CrNb3Hf3N7 in Cm
functional: SevenNet-0 (machine-learned potential)
mean atomic volume: 11.2 Å^3/atom

FeMgO3 in R-3, +1% uniaxial strain along [0001]
functional: PBEsol
density of electronic states g(E) within roughly 0.2 eV on either side of the Fermi level: 0.563 states/eV per atom
spin polarization ratio near the Fermi energy: -100 %
largest local magnetic moment (spin contribution): 1.586 μB
total energy per atom referenced to zero strain: 0.621 meV atom⁻¹
axial stress under uniaxial loading (tensile positive): 2.130 GPa

RhSi in P21/c, -2.4% uniaxial strain along [001]
functional: optB86b-vdW
remark: doubtful: the average over energy may be far from the value at the Fermi level itself, and can even change the other way
density of electronic states g(E) within roughly 0.2 eV on either side of the Fermi level: 0.084 states/eV per atom

TiMoAl6 in P4/mmm
functional: PBE
theoretical energy band gap: 0.00 eV

ZrSn4S2Se8 in P-3m1, at 6 GPa
functional: PET-MAD-S 1.6+D3(BJ) (machine-learned potential)
mean atomic volume: 22.4 Å^3/atom

Sc3AlN4 in R-3m, -0.5% uniaxial strain along [11-20]
functional: LAK
hole effective mass mh* harmonically averaged over directions: 0.433 m_0

MgCaZnO3 in P3m1
functional: r²SCAN
theoretical minimum direct band gap: 2.329 eV

Co6TiTa in P-6m2, on the lattice of TaVCo6
functional: r²SCAN
mean distance to the closest neighbouring atom: 2.427 Å
mean distance d_avg of the 12 nearest atoms from the Ti site: 2.525 Å

LaIrSi3 in I4mm, -0.75% biaxial strain in the (110) plane
functional: r²SCAN
lattice constant a: 4.285 Å
c: 9.794 Å
volumetric mass density: 7.674 g/cm3
mean distance to the closest neighbouring atom: 2.531 Å
shortest bond length from Si to its first coordination sphere: 2.375 Å
longest Si bond length in the first coordination shell: 2.596 Å
expt.: unstrained LaIrSi3 (BaNiSn3-type tetragonal, I4mm): a = 4.278, c = 9.831 Å (300 K, powder neutron diffraction)

HgPbSeTe in R3m, at 1.5 GPa
functional: PBEsol
mean atomic volume: 27.0 Å^3/atom

NbTaAg2O6 in R3, +0.8% biaxial strain in the (11-20) plane
functional: PBEsol
electron effective mass: 0.61 m_0

Zn2MgO3 in Cm, +2.4% uniaxial strain along [100]
functional: PBE
mean atomic volume: 12.4 Å^3/atom

Zn4SSe2Te in Pmm2, +2% uniaxial strain along [100], other dimensions held
functional: PBE
hole effective mass mh* harmonically averaged over directions: 0.244 m_0

GaAlP2 in P-4m2
functional: SevenNet-0 (machine-learned potential)
mean atomic volume: 20.9 Å^3/atom

GaN
functional: PBEsol
elastic-constant Debye temperature TD: 618.9 K
expt.: Debye temperature 600 K (298 K)

ZrO2 in P42/nmc
functional: r²SCAN
remark: doubtful
mean distance to the closest neighbouring atom: 2.074 Å